DFT results

ThRhGe<sub>3</sub> [I4mm, No. 107] / r2SCAN+rVV10 / net magnetic moment μ 0.00 Bohr magnetons per atom
PbTa2O6 [Amm2] / HSE06 / theoretical minimum direct energy gap 3.99 eV
NdNiRuAs<sub>2</sub> [P4/nmm, No. 129], pair: Ni Ru / PET-OMat, in a cluster expansion on structures that the potential relaxed and DFT didn't / order–disorder T<sub>c</sub> (MLIP cluster expansion) 3203 K / antisite concentration at 1000 K from a cluster expansion fitted to a machine-learned potential 0.5 % / ordering energy from an MLIP-based cluster expansion 75 meV atom⁻¹
ZnMo<sub>3</sub>S<sub>4</sub> (001) surface [P1, No. 1] / r2SCAN+rVV10 / E<sub>surf</sub> 0.51 J/m^2
RbNbB<sub>2</sub>O<sub>6</sub> [P-1, No. 2] / HSE06 / theoretical band-gap energy 4.28 eV
C15 Laves phase CeRh<sub>2</sub> / PBE / ρ 10.61 g/cc / energy above the lowest-energy combination of other phases -46 meV atom⁻¹ / E<sub>coh</sub> 5.98 eV/atom / density of states at the Fermi energy 1.71 per eV per atom
MgAuSb [P4/nmm] / r2SCAN+rVV10 / V/N 22.2 Å^3/atom
TiTeSe [P3m1, No. 156] / r2SCAN+D4 / V/N 25.6 Å^3/atom
zavaritskite (bismuth oxyfluoride) / r2SCAN+D4 / formation enthalpy -1.99 eV/atom
SmPd2Pb [Fm-3m] / r2SCAN (remark: 4f moments left out) / net magnetic moment μ 0.00 Bohr magnetons per atom
Rb<sub>7</sub>GdO<sub>5</sub> [P1, No. 1] / r2SCAN / formation enthalpy -1.61 eV/atom
CsPt5 [P6/mmm], (10-10) surface / PBE / E<sub>surf</sub> 0.64 J/m^2
Tl<sub>2</sub>Ge<sub>2</sub>S<sub>3</sub> [R-3m, No. 166] / r2SCAN+rVV10 / formation enthalpy -0.27 eV/atom
RbMg(CO<sub>3</sub>)F [P-62m, No. 189] / r2SCAN / V/N 13.2 Å^3/atom [experiment: volume 13.21 Å³/atom (293 K, diffraction)]
Hf(HPO<sub>3</sub>)<sub>2</sub> [P-3m1, No. 164] / r2SCAN / r2SCAN electronic dielectric constant 2.94
In<sub>3</sub>Zr<sub>4</sub>N<sub>3</sub> [P-6m2, No. 187], no spin / r2SCAN / V/N 16.9 Å^3/atom